Computed values

LaNbO4 (Cmmm) by PBEsol => harmonic average of the effective mass of holes over crystal directions 1.312 m_e
MgSiAs2 (P3m1) by r²SCAN => electronic density of states near the Fermi level (within about 0.2 eV) 0.125 states/eV per atom
beta-brass (ZnCu) (Pm-3m) by LDA (remark: doubtful) => avg. Fermi velocity v_F 13.59 10⁵ m/s
NiScSb (F-43m), cell parameters taken from LuNiSb by PBEsol => polycrystalline shear modulus in the Voigt-Reuss-Hill approximation 60.42 GPa, VRH Young's modulus 146.0 GPa, c11 166.2 GPa, c12 41.83 GPa, c44 59.27 GPa
Sc2CO (R-3m) by r²SCAN => cell length a 3.243 Å, unit-cell parameter c 15.88 Å, crystallographic density D_x 4.061 g/cm3, average nearest-neighbour interatomic distance 2.277 Å, d_min(O–first shell) 2.326 Å, longest center-to-vertex distance in the O coordination polyhedron 2.326 Å
Ti2CaBaO6 (P4/mmm), +1% [001] uniaxial strain by PW91 (remark: doubtful) => harmonic average of the effective mass of holes over crystal directions 1.147 m_e
GaAl2InPAs3 (Pm), (001) in-plane biaxial strain of +1.5% by PBE => strain energy 4.493 meV/atom, mean in-plane stress (negative in compression) 1.942 GPa
AlGa2In2Sb5 (Imm2) by PBE => mean atomic volume 32.5 Å3/atom
AlInB2N4 (Pm), +3% biaxial strain in (010), no Poisson relaxation by PBE => strain energy 22.90 meV/atom, mean in-plane stress (negative in compression) 11.54 GPa
IrLaKO4 (I4mm) by rSCAN => electronic density of states near the Fermi level (within about 0.2 eV) 0.543 states/eV per atom
AlGa2InP4 (Pm), +2% [001] uniaxial strain by GW (G0W0@PBEsol) => calculated lowest direct bandgap 1.783 eV
paraelectric hexagonal GaYO3 by SevenNet-l3i5 (machine-learned potential) => c44 99.76 GPa, ν_H 0.321, polycrystalline longitudinal elastic wave velocity v_l 6.841 km s⁻¹, transverse elastic wave velocity in the polycrystal 3.512 km s⁻¹, elastic Debye temperature θ_D 500.6 K
orthorhombic BaBr2 by r²SCAN => low-frequency dielectric constant 10.4
bcc Ta by PBE => mean atomic volume 18.2 Å3/atom; vs observed: volume = 18.01 Å³/atom (diffraction)
Bi (P4/nmm), 4.5 GPa by PBE => electronic density of states near the Fermi level (within about 0.2 eV) 0.521 states/eV per atom, avg. Fermi velocity v_F 13.69 10⁵ m/s
ordered Hf0.4Ti0.6N (R-3m), (0001) in-plane biaxial strain of +1% by PET-OMat-S (machine-learned potential) => strain energy 3.037 meV/atom, mean in-plane stress (negative in compression) 4.599 GPa
Ge2Bi2Te5 (Cm), -1% [010] uniaxial strain by SevenNet-l3i5 (machine-learned potential) => mean atomic volume 33.4 Å3/atom
ZnSe (P6422) by PBEsol => effective mass of electrons 0.07 m_e; vs observed: ZnSe (F-43m): electron mass = 0.14 m_e (298 K)
Mo4SeTe7 (Pm), +3% biaxial strain in the (001) plane by rev-vdW-DF2 => calculated band gap 0.35 eV
ScTaO4 (Pc), at 6 GPa by PBE0 => calculated band gap 5.52 eV
In5CuSe8 (P-42m), (001) in-plane biaxial strain of -2% by PBEsol => cell length a 5.637 Å, unit-cell parameter c 11.67 Å, crystallographic density D_x 5.684 g/cm3, average nearest-neighbour interatomic distance 2.522 Å, d_min(Cu–first shell) 2.413 Å, longest center-to-vertex distance in the Cu coordination polyhedron 2.413 Å
NiSbSe4 (P2/m), (001) in-plane biaxial strain of +2.25% by PBEsol => mean atomic volume 21.3 Å3/atom
SnFe5Pr (Pnma) by PBE => cell length a 8.293 Å, b 5.072 Å, unit-cell parameter c 10.55 Å
Ag3Sb (Pmmn), (010) in-plane biaxial strain of -1% by PBE => longest center-to-vertex distance in the Sb coordination polyhedron 3.126 Å, (010) out-of-plane strain 1.252 %